{"compound": "orthorhombic HfSnO₄", "space_group": "Pmmm", "method": "r2SCAN", "computed band gap [eV]": 2.7}
{"compound": "trigonal Cs₃F₂Br", "space_group": "P3̄m1", "system": "-1.5% isotropic strain within the (101̄0) plane", "method": "PBEsol", "computed band gap [eV]": 4.3}
{"compound": "hexagonal ScRbO₂", "space_group": "P6₃/mmc", "system": "external pressure of 1.5 GPa", "method": "BEEF-vdW", "computed band gap [eV]": 3.6}
{"compound": "V2TaSn", "space_group": "Cmcm", "system": "-2.25% biaxial strain in the (001) plane", "method": "PBEsol+DMFT", "computed band gap [eV]": 0.0}
{"compound": "monoclinic In₂Te", "space_group": "C2/m", "system": "-4.5% isotropic strain within the (001) plane", "method": "PBEsol", "computed band gap [eV]": 0.0}
{"compound": "SrIrGe2", "space_group": "R-3m", "system": "+2.25% biaxial strain in the (0001) plane", "method": "HSE12s", "computed band gap [eV]": 0.0}
{"compound": "monoclinic PtHgCl₆", "space_group": "C2/m", "system": "ε_[001] = +1.5%, uniaxial", "method": "RS-DDH", "computed band gap [eV]": 3.1}
{"compound": "cubic BiRb₂IO₆", "space_group": "Fm3̄m", "method": "PBE0", "remark": "doubtful: the k-points may have missed a band edge, or a crossing of bands", "computed band gap [eV]": 3.5}
{"compound": "orthorhombic PdNa₂S₂", "space_group": "Immm", "method": "rMGGAC", "computed band gap [eV]": 1.1}
{"compound": "Cs3KAu2AsP", "space_group": "Pm", "system": "+1% biaxial strain in the (001) plane", "method": "r2SCAN", "computed band gap [eV]": 1.1}
{"compound": "tetragonal Al₂GaN₃", "space_group": "I4/mmm", "system": "+0.8% isotropic strain within the (001) plane", "lab value": "Al2GaN3 (alloy, P63mc): band gap 4.87 eV (film, optical transmittance and reflectance)", "method": "HSE06", "computed band gap [eV]": 4.0}
{"compound": "monoclinic ordered CrSe₀.₂₅S₁.₇₅", "space_group": "Cm", "method": "HSE06", "remark": "doubtful: a missing or small moment may come from starting with too little spin, or none", "computed band gap [eV]": 0.7}
{"compound": "alpha-zinc pyrovanadate", "space_group": "C2/c", "system": "ε_[001] = -0.5%, uniaxial", "method": "r2SCAN+rVV10", "computed band gap [eV]": 2.7}
{"compound": "trigonal Zn₅CdS₄Se₂", "space_group": "P3m1", "method": "DD-RSH-CAM", "computed band gap [eV]": 3.1}
{"compound": "orthorhombic ordered Ti₀.₇₅Zr₀.₂₅", "space_group": "Cmmm", "system": "keeping the Sc₃Zr lattice", "lab value": "unstrained Ti0.75Zr0.25 (alloy, α (hcp), P63/mmc): band gap 0 eV (a metal, no gap)", "method": "r2SCAN", "remark": "doubtful", "computed band gap [eV]": 0.0}
{"compound": "rhombohedral CdSe (cadmium selenide)", "space_group": "R3m", "lab value": "CdSe (P63mc): band gap 1.7 eV (bulk)", "method": "HSE06", "computed band gap [eV]": 1.5}
{"compound": "Rb2AgAsF6", "space_group": "Fm-3m", "system": "on the lattice of Rb2NaAsF6", "method": "GW (G0W0@PBE)", "computed band gap [eV]": 4.2}
{"compound": "trigonal ordered InP₀.₅As₀.₂₅Sb₀.₂₅", "space_group": "P3m1", "method": "PBEsol", "computed band gap [eV]": 0.0}
{"compound": "SnGeO4", "space_group": "Pmmm", "system": "+3% uniaxial strain along [100]", "method": "HSE06", "computed band gap [eV]": 2.6}
{"compound": "NiBi2", "space_group": "C2/m", "method": "HSE06", "computed band gap [eV]": 0.0}
{"compound": "orthorhombic AuAs", "space_group": "Cmcm", "method": "HSE06", "computed band gap [eV]": 0.0}
{"compound": "monoclinic Mo₅W", "space_group": "C2/m", "method": "HSE06", "computed band gap [eV]": 0.0}
{"compound": "In3AlAs4", "space_group": "P3m1", "method": "WC", "computed band gap [eV]": 0.0}
{"compound": "tetragonal In₅AgS₄Se₄", "space_group": "P4̄2m", "method": "DD-PBE0", "computed band gap [eV]": 1.3}